DFT results

Formula  Symmetry  System  Functional  Average volume per atom [Å3/atom]  expt.
ZrPb3O5  P2/c, no. 13  without spin polarization  r²SCAN+rVV10  17.0  -
hexagonal rhenium diboride  -  -  DFT (PBEsol)  9.0  volume = 9.08 Å³/atom (diffraction)
trihafnium tetranitride (Hf3N4)  Pnma, no. 62  -  r2SCAN meta-GGA  12.1  Hf3N4 (I-43d): volume = 10.75 Å³/atom (diffraction)
Al5Au4MgSm  I-4m2, no. 119  -  DFT (PBEsol)  19.2  -
Ta2HfO7  P63/m, no. 176  -  r²SCAN+rVV10  12.5  -
Cd7CoCr22S40  C2  -  r2SCAN meta-GGA  19.0  -
Ga3Zn2Ge5  P-1, no. 2  -  r2SCAN meta-GGA  19.9  -
CoGaGe2  P4/nmm  -  r2SCAN meta-GGA  15.8  -